formula  space group  system  method  remark  result  lab value
HfTi2PtS8  C2/m  -  HSE06  -  computed minimum direct band gap 1.080 eV; reciprocal of the direction-averaged inverse hole effective mass 0.469 m₀  -
SrFe₂P₂  No. 139  -  PET-OMAD-S (machine-learned potential)  -  elastic stiffness coefficient c44 56.07 GPa; highest Gamma-point phonon wavenumber of the calculated cell 420.6 cm^-1; Poisson's ratio (Voigt–Reuss–Hill average) 0.236; aggregate compressional wave velocity VP 5.505 km s⁻¹; transverse wave speed cT in a polycrystalline solid 3.236 km s⁻¹; θD^el 425.7 K  -
BeZn₄Se₅  No. 82  -  SCAN  doubtful: it includes the strain energy of another functional's geometry  formation enthalpy -0.8 eV atom⁻¹  -
V2MoO8  Cmm2  -  HSE12  -  computed VBM–CBM gap 2.6 eV  -
wurtzite InSb  -  -  SevenNet-0 (machine-learned potential)  -  min. optical phonon freq. at Γ (imag. as negative) 37.41 cm^-1  -
ZrSnPtS₆  No. 156  shear strain of +1.5% between the [112̄0] and [11̄00] directions  r2SCAN+D3(BJ)  without LO-TO splitting  maximum zone-center phonon frequency (no LO-TO splitting) 368 cm^-1  -
GaB₄As₃PSb  No. 1  -  DSH  -  computed VBM–CBM gap 1.5 eV  -
Fr₂Na₃I₃Cl₂  No. 8  -  HSE06  -  effective mass of electrons 0.33 m₀  -
HfTiAu  P4/nmm  -  r²SCAN  -  atomic volume 19 A^3/atom  -
NbW₃CN₃  No. 25  -  PET-OMat-S (machine-learned potential)  -  formation enthalpy -0.5 eV atom⁻¹  -
Ag2BrCl  Cmmm  on the lattice of Na2BrCl  DD-r2SCANH  -  computed minimum direct band gap 4.099 eV  -
YRhH₆  No. 166  -  PET-OMAD-S (machine-learned potential)  -  atomic volume 8 A^3/atom  -
wurtzite GaN  P63mc  +2.4% uniaxial strain along [11-20], other dimensions held  HSE06  -  computed minimum direct band gap 3.033 eV; strain energy per atom 7.415 meV atom⁻¹; uniaxial stress σ (positive in tension) 8.395 GPa  unstrained GaN (2H, P63mc): band gap = 3.4 eV
BeMg₄Se₅  No. 82  -  r²SCAN  -  formation enthalpy -1.3 eV atom⁻¹  -
PbO  No. 44  +0.8% isotropic strain within the (001) plane  PBEsol+D3(BJ)  -  computed minimum direct band gap 1.535 eV  unstrained PbO (P4/nmm): smallest direct gap = 2.84 eV (300 K, optical absorption)
Cs₄Bi₃SbN₄  No. 8  -  PBEsol  doubtful: the cell isn't fully relaxed  atomic volume 36 A^3/atom  -
ZnS  P63mc  +2% biaxial strain in the (0001) plane  Stillinger-Weber (force field)  -  atomic volume 20 A^3/atom  unstrained ZnS (16-layer polytype, P63mc): volume = 19.78 Å³/atom (diffraction)
ordered Cd₀.₅Hg₀.₅C₂N₂S₂  No. 82  -  PBEsol  -  atomic volume 21 A^3/atom  -
LiIn₂SbTe₂  No. 119  -0.75% isotropic strain within the (110) plane  PBEsol  -  atomic volume 33 A^3/atom  -
Cs₂CaZn₂Se₃S  No. 8  -  PBEsol+D3(BJ)  -  effective mass of electrons 0.24 m₀  -
ordered Al₀.₂In₀.₈P₀.₈Sb₀.₂  No. 1  -  PET-MAD-S 1.6 (machine-learned potential)  -  aggregate compressional wave velocity VP 4.709 km s⁻¹; transverse wave speed cT in a polycrystalline solid 2.575 km s⁻¹; θD^el 287.9 K  -
ordered CaTiSn₀.₅Si₀.₅O₅  No. 5  -  PBEsol  -  atomic volume 12 A^3/atom  -
ordered Ge₀.₅Sn₀.₅S₀.₇₅Se₀.₂₅  No. 160  shear strain of +3.38% between the [11̄00] and [0001] directions  r²SCAN  doubtful: it relaxed to a cell whose proportions differ from the given one's by over 8%  min. optical phonon freq. at Γ (imag. as negative) 35.09 cm^-1  -
MgGa₄O₇  No. 15  under 6 GPa pressure  HSE06  -  computed minimum direct band gap 4.727 eV  -
Hg₂Ag₃  No. 12  -  vdW-DF-cx  -  min. optical phonon freq. at Γ (imag. as negative) 79.40 cm^-1  -
KTlSn2Br6  R3  -  MACE-MPA-0 (machine-learned potential)  -  min. optical phonon freq. at Γ (imag. as negative) 30.75 cm^-1  -
ordered La₃As₀.₅P₁.₅  No. 8  -  PBEsol  -  formation enthalpy -1.2 eV atom⁻¹  -
ordered RuGa₀.₅Al₀.₅  No. 225  in the Co₂GaAl lattice  SCAN  -  near-Fermi-level density of states (DOS, window half-width ≈ 0.2 eV) 0.609 states/eV per atom; Fermi velocity averaged over the Fermi surface 6.448 10⁵ m/s  -
Ga3Al2AsBi4  Imm2  on the lattice of Ga3Al2AsSb4  LDA  -  near-Fermi-level density of states (DOS, window half-width ≈ 0.2 eV) 0.052 states/eV per atom  -
Co₃CdN  No. 221  -  r²SCAN  -  mass density 9.030 g/cc; mean nearest-neighbour distance 2.068 Å; a 3.820 Å; mean distance between the cadmium site and the 12 closest atoms 2.701 Å  a = 3.842 Å (diffraction)
Sc2InGaN4  R3m  -  r²SCAN  -  atomic volume 11 A^3/atom  -
Cs2CoS2F  P-3m1  -  PET-OMAD-S (machine-learned potential)  without LO-TO splitting  maximum zone-center phonon frequency (no LO-TO splitting) 326 cm^-1  -